Calculated properties

According to r²SCAN, orthoenstatite-type magnesium metagermanate has a volume of 11.3 A^3/atom. Measurements on MgGeO3 (C2/c) find a volume of 10.88 Å³/atom (293 K, diffraction).

According to r²SCAN, Ga3InO6 in Cm has an electron effective mass m* of 0.26 m₀.

At the r2SCAN+U level, calcium manganese pyrophosphate (CaMnP2O7) in P-1 shows a B/G ratio of 1.76, a longitudinal sound velocity of 5.99 km/s, a shear-wave speed c_s of 3.40 km/s, an average acoustic velocity of 3.78 km/s, a θ_Debye of 494 K and a minimum lattice thermal conductivity of 1.4 W/m·K.

At the r²SCAN level, barium vanadium sulfide (BaVS3) in Cc shows an electron DOS mass m_de of 2.5 m₀, an effective conduction band density of states (300 K) of 9.8e+19 cm⁻³, an energy separation to the next conduction band of the same spin of 0.00 eV, an absolute energy difference between the majority- and minority-spin conduction band edges of 0.19 eV, a m_h of 4.7 m₀ and a hole density-of-states effective mass of 3.9 m₀.

According to r2SCAN+U, AgBiCu2F8 in I422 has an E_hull of 5 meV atom⁻¹, a mass density of 6.14 g/cm³ and a formation energy per atom including spin-orbit coupling of -1.961 eV/atom.

According to r²SCAN, LaMgY2 in P4/mmm has a volume of 32.0 A^3/atom.

At the r²SCAN level, Ca2CuRh in Amm2 shows an enthalpy of formation of -0.27 eV/atom.

According to r²SCAN, Heusler Fe2SnTi has a NN Fe–Sn separation of 2.66 Å and a NN Fe–Ti separation of 2.66 Å.

According to r²SCAN, NbSnSb in Fddd has an electric field gradient (EFG) V_zz at niobium nuclei of -7.61 ×10²¹ V/m², a quadrupole asymmetry parameter for niobium of 0.65, an abs(C_Q) for Nb of 58.9 MHz, a position of the highest-frequency peak in the niobium NQR spectrum of 9.47 MHz, an electric field gradient (EFG) V_zz at tin nuclei of -24.3 ×10²¹ V/m² and a quadrupole asymmetry parameter for tin of 0.36.

According to r²SCAN, CuMn5S8 in F-43m has a magnetization M of 0.71 μ_B/atom.

According to r2SCAN+U, F6NpPb in Fm-3m has a magnetisation μ_0M of 0.18 T.

At the r²SCAN level, Hf5NiSb3 in P6_3/mcm shows a maximum ρλ over the transport axes of 31.3 ×10⁻¹⁶ Ω m².

At the r²SCAN level, Ti2Ni2GaSb in I-42d shows a bandgap pressure coefficient α_P of 5.3 meV/GPa, a theoretical volume deformation potential of the band gap a_V of -0.76 eV, a theoretical volume deformation potential of the minimum direct band gap of -0.76 eV and a modulus of hydrostatic compression of 143 GPa.

According to r²SCAN, Co2Ge4Sm3 in C2/m has a 5d-projected electron count per Sm site in the occupied bands of 2.3, an occupied Sm 5d band center relative to the Fermi level of -2.45 eV, a 3d-projected electron count per Co site in the occupied bands of 7.8, an occupied Co 3d band center relative to the Fermi level of -2.12 eV, a 4s-projected electron count per Ge site in the occupied bands of 1.4 and an occupied Ge 4s band center relative to the Fermi level of -8.81 eV.

According to r²SCAN, Ca2RhSnGe in C2/m has a mean interband ε″ (800–2500 nm) of 24.

At the r²SCAN level, B6RuTm2 in Pbam shows an optical absorption per unit volume of a small spherical particle in water between 400 and 700 nm of 10 μm²/μm³ and an optical absorption per unit volume of a small spherical particle in water between 700 and 1350 nm of 2.9 μm²/μm³.

According to r²SCAN, CaCu4P2 in P4_2/mnm has a L* value of 74, an a* (CIELAB colour) of -3, a b* of 2 and a colour coordinate C* (CIELAB) of 4.

At the r²SCAN level, O4Sc2Y in Cmcm shows a L* value of 50, an a* (CIELAB colour) of 23, a b* of 43 and a colour coordinate C* (CIELAB) of 49.

At the r²SCAN level, La3Rh2Sn4 in C2/m shows a 5s-projected electron count per Sn site in the occupied bands of 1.4, an occupied Sn 5s band center relative to the Fermi level of -7.46 eV, a 5p-projected electron count per Sn site in the occupied bands of 2.7 and an occupied Sn 5p band center relative to the Fermi level of -2.37 eV.

At the r²SCAN level, B3CoV in Cmcm shows a modulus of rigidity of 223 GPa, an E of 539 GPa, a Poisson's ratio σ of 0.21, a mass density of 6.14 g/cm³, a modulus of hydrostatic compression of 305 GPa and a universal elastic anisotropy index of 0.07.

At the r²SCAN level, AuCu2Ga in Pmmn shows a bare Drude plasma energy of 7.72 eV, a minimum unscreened plasma energy over polarizations of 6.95 eV, an energy of the lowest plasmon mode of 14.28 eV, a localized surface plasmon resonance quality factor −ε_1/ε_2 at 633 nm of 1.3, an α_s (opaque sample) of 25 % and a visible light transmittance of a 10 nm film of 38 %.

At the HSE06 level, AcBrCl2 in Pm shows a theoretical E_g of 5.80 eV.

According to r²SCAN, B20InNi21 in Pm-3m has a Ni 3d PDOS at E_F (states/eV/Ni atom) of 0.58, an In 5s PDOS at E_F (states/eV/In atom) of 0.17, an In 5p PDOS at E_F (states/eV/In atom) of 0.032 and a B 2p PDOS at E_F (states/eV/B atom) of 0.19.

According to r2SCAN+rVV10, C24H36N2NiO8 in P1 has a magnetisation μ_0M of 0.038 T.